Computed values

Formula	Symmetry	System	Functional	Result	experiment
hexagonal ZnS	-	on the r2SCAN structure	PBE0	computed minimum direct energy gap 4.11 eV	band gap 3.91 eV (2H, 2 K, gap at Gamma)
orpiment (As2S3)	P21/c	-	RPBE	cell length a 5.069 Å; b-axis length 13.626 Å; c 12.435 Å; angle β between lattice vectors a and c 114.06 °	a = 4.22, b = 9.57, c = 11.46 Å (monoclinic layered orpiment, powder XRD, on the paper's own axes)
rhombohedral CsGeBr₃	R3m, #160	-	r2SCAN	enthalpy of formation -1.24 eV atom⁻¹	-
CeCoIn5	P4/mmm	-	BLYP	enthalpy of formation -0.21 eV atom⁻¹	-
NdGaO3	Pnma	-	r2SCAN	cell length a 5.516 Å; b-axis length 7.721 Å; c 5.433 Å	a = 5.495, b = 7.687, c = 5.418 Å (diffraction, on the paper's own axes)
tetragonal Pb₂MnO₄	P4̄2₁c, #114	-	PBEsol	cell length a 12.756 Å; c 5.117 Å	a = 12.773, c = 5.142 Å (diffraction)
minium (Pb₃O₄)	-	-	optB88-vdW	computed band gap E_g 1.14 eV	band gap 2.1 eV (n-type)
rock-salt NaCl	Fm-3m	-	r²SCAN+rVV10	cell length a 5.567 Å	a = 5.64 Å (cubic)
perovskite KCoF3	Pm-3m	-	HSE06	computed band gap E_g 5.09 eV	-
CsCl-type LaAg	Pm3̄m, #221	-	r²SCAN+rVV10	isotropic shear modulus 18.1 GPa; Young's modulus (isotropic average) 49.2 GPa; aggregate Poisson's ratio 0.358; elastic stiffness constant C11 74.0 GPa; elastic stiffness constant C12 49.6 GPa; elastic stiffness constant C13 49.6 GPa	C11 60.3 GPa (270 K, elastic constant measurement), C12 43.2 GPa (270 K, elastic constant measurement)
half-Heusler TiPtSn	-	-	revPBE+D3	V/N 19.2 Å3/atom	volume 19.48 Å³/atom (diffraction)
Pb5Ge3O11	P3	-	vdW-DF2	B_0 36 GPa	bulk modulus 39.51 GPa (trigonal, single crystal, 298 K, Hill average of single-crystal constants, adiabatic, ultrasonic pulse)